According to r²SCAN, CsCl-type TiRu has a formation energy from the elements of -0.9 eV per atom. Experimentally, TiRu (Pm-3m) has a formation enthalpy of -154 kJ/mol (calorimetry).
According to PBE+D4, LaSbN₂I₂ (Pmm2, #25) has a formation energy from the elements of -0.5 eV per atom.
According to PBE+D3(BJ), Al₃B₃As₄P₂ (Amm2, #38) has a formation energy from the elements of 0.4 eV per atom.
According to PET-OMat-S (machine-learned potential), CrSb (Cmcm, #63) has a formation energy from the elements of 0.1 eV per atom. When CrSb (P63/mmc) is measured, the formation enthalpy is -6 kJ/mol (give or take 0.028, at 298 K, by direct synthesis calorimetry).
At the LAK level, CoPdPt₂Ge₂Si₂ (I4mm, #107) ((001)-plane biaxial strain: +1.5%) shows a theoretical band gap of 0.0 eV.
At the PBE level, Al₂SbAs (P3m1, #156) shows a VRH shear modulus G of 32.35 GPa, a VRH Young's modulus of 81.47 GPa, a second-order elastic constant C11 of 103.0 GPa, a second-order elastic constant C12 of 36.71 GPa and a second-order elastic constant C13 of 26.82 GPa.
At the PBEsol+D3(BJ) level, Na2HCl (R-3m) (-2.4% biaxial strain in the (0001) plane) (remark: without LO-TO splitting) shows an ω_max(Γ) of 728 cm^-1.
At the SevenNet-l3i5 (machine-learned potential) level, Mo₂Ag₂Cu (I4mm, #107) (remark: without LO-TO splitting) shows an ω_max(Γ) of 267 cm^-1.
According to revPBE, TaCu (P6₃/mmc, #194) has a theoretical band gap of 0.0 eV.
According to PBE, AlMoCo6 (P4/mmm) has a theoretical density of 8.723 g/cm3, a mean NN distance of 2.510 Å, a lattice parameter a of 3.594 Å, a c lattice constant of 7.023 Å and a mean Al-site bond distance (CN = 12) of 2.519 Å.
At the PET-OMAD-S (machine-learned potential) level, Cd₃SeTe₂ (C2, #5) (+3% biaxial strain parallel to (001), zero out-of-plane strain) shows an energy difference ΔE with respect to the unstrained lattice of 14.94 meV atom⁻¹ and an average in-plane stress (σxx + σyy)/2 (tensile > 0) of 2.623 GPa.
At the PBE0 level, cubic Cs₃Sb (at 0.5 GPa) shows a theoretical direct band gap of 2.308 eV. Experimentally, Cs3Sb (alloy, Fd-3m) at ambient pressure has a band gap of 1.6 eV (300 K).
At the rSCAN level, SnGe₂Te₃ (P3̄m1, #164) (remark: doubtful: it includes the strain energy of another functional's geometry) shows a formation energy from the elements of -0.1 eV per atom.
At the LDA level, a freestanding sheet of Ga₂TeSe (uniaxial strain of +2% in the sheet plane, transverse to the shortest primitive vector) shows a frequency of the lowest Γ-point optical mode (negative values denote imaginary frequencies) of 49.05 cm^-1.
According to PBE+D3(BJ), Cd2PI (R3m) (-1% biaxial strain in the (0001) plane) has a lattice parameter a of 4.326 Å, a c lattice constant of 22.72 Å, a theoretical density of 5.178 g/cm3, a mean NN distance of 2.596 Å, a minimum distance from Cd to its nearest neighbors of 2.451 Å and a longest Cd–neighbour distance in the first coordination sphere of 2.502 Å.
According to PBEsol, In4Ga2P3As3 (Cm) (-1% biaxial strain in the (001) plane) has a lattice parameter a of 17.86 Å, a lattice parameter b of 4.086 Å, a c lattice constant of 8.278 Å, a theoretical density of 5.172 g/cm3, a mean NN distance of 2.483 Å and a minimum distance from In to its nearest neighbors of 2.521 Å.
According to PBE+U, Rb2Co6O7 (Pnnm) has a lattice parameter a of 10.90 Å, a lattice parameter b of 11.13 Å and a c lattice constant of 3.432 Å.
According to PBEsol, Ta3Ti2C5 (I4/mmm) has an atomic volume of 11 Å³/atom.
At the PET-MAD-S 1.6 (machine-learned potential) level, NbWMo2 (Fm-3m) shows a formation energy from the elements of -0.1 eV per atom.
According to AM05, LuAgZnP₂ (P3m1, #156) (ε = +2% along [0001], all other strain components zero) has a theoretical band gap of 0.4 eV.
At the PBEsol level, CoFe (Cmmm, #65) shows an electronic DOS in a window of about ±0.2 eV centered on the Fermi energy of 0.854 states/eV per atom, a mean Fermi speed of 3.700 10⁵ m/s, a spin polarisation near the Fermi level of -63.51 %, a maximum local spin moment of 2.603 μB and an energy relative to the P2/c phase of -12.63 meV atom⁻¹. When CoFe (Pm-3m) is measured, the ordered moment is 2.9 μB (for Fe, ordered alloy, neutron diffraction and magnetometer).
According to PET-MAD-S 1.6 (machine-learned potential), ZrPdSi₂ (Pmc2₁, #26) (remark: without LO-TO splitting) has an ω_max(Γ) of 344 cm^-1.
According to PBE, a freestanding sheet of GeSSe (at the lattice parameters of SnSSe) has a valence band maximum below the vacuum level of 6.4 eV.
According to rev-vdW-DF2, Sn₆Te₅Se (Amm2, #38) has a theoretical density of 6.378 g/cm3, a mean NN distance of 2.913 Å, a lattice parameter a of 13.55 Å, a lattice parameter b of 4.465 Å, a c lattice constant of 12.30 Å and a mean Te-site bond distance (CN = 5) of 3.149 Å.